{"formula": "BaPbTi2O6", "sg": "Pmm2", "case": "+4.5% [001]/[010] shear strain", "xc": "PW91", "calculated Eg (direct) [eV]": 2.236}
{"formula": "wurtzite ZnO", "sg": "P63mc", "xc": "PBE0@PBE", "calculated Eg (direct) [eV]": 3.273, "measured": "band gap = 3.2 eV (bulk)"}
{"formula": "zinc-blende aluminium nitride", "xc": "PBE0+D4", "calculated Eg (direct) [eV]": 6.066, "measured": "AlN (F-43m): smallest direct gap = 5.93 eV (film, spectroscopic ellipsometry)"}
{"formula": "Mg3ZnSeTe3", "sg": "R3m", "xc": "AM05", "calculated Eg (direct) [eV]": 1.945}